Calculated properties

formula	space group	case	theory	result	observed
CuPdP	P4/nmm	-	HSE06	mean density of states in a window of roughly ±0.2 eV centred on EF 0.431 states/eV per atom	-
Ta2Co	I4/mcm	-	r2SCAN	mean density of states in a window of roughly ±0.2 eV centred on EF 0.836 states/eV per atom; direction-averaged Drude plasma frequency 3.706 eV; Drude ħω_p (ab-plane component) 3.769 eV; ħω_p,c 3.577 eV; (ρλ)_avg over directions 12.30 10⁻¹⁶ Ω m²; ρλ figure of merit for basal-plane transport 12.15 10⁻¹⁶ Ω m²	-
Mg2ZrIn	P4/mmm	-	r2SCAN	mean density of states in a window of roughly ±0.2 eV centred on EF 0.457 states/eV per atom; average band velocity magnitude at EF 4.737 10⁵ m/s; direction-averaged Drude plasma frequency 4.007 eV; Drude ħω_p (ab-plane component) 4.030 eV; ħω_p,c 3.962 eV; (ρλ)_avg over directions 18.35 10⁻¹⁶ Ω m²	-
CuAl2-type iron digermanide	-	-	LAK	mean density of states in a window of roughly ±0.2 eV centred on EF 0.330 states/eV per atom; spin polarization around the Fermi energy 12.96 %; maximum local spin moment 2.275 Bohr magnetons	ordered moment 1.2 μB (for Fe)
ordered In0.5Ga0.5As0.75Sb0.25	R3m	-	v2-sregTM	mean density of states in a window of roughly ±0.2 eV centred on EF 0.029 states/eV per atom	-
ErSeF	P4/nmm	lattice parameters set to ErSF values	SOGGA	mean density of states in a window of roughly ±0.2 eV centred on EF 2.182 states/eV per atom; spin polarization around the Fermi energy -90.77 %; maximum local spin moment 2.681 Bohr magnetons	-
ordered Hf0.5Zr0.5Ta2	F-43m	-	r2SCAN	mean density of states in a window of roughly ±0.2 eV centred on EF 2.182 states/eV per atom; direction-averaged Drude plasma frequency 4.075 eV; (ρλ)_avg over directions 7.728 10⁻¹⁶ Ω m²	-
Ti4VIr3	I4/mmm	-	LDA	mean density of states in a window of roughly ±0.2 eV centred on EF 0.514 states/eV per atom	-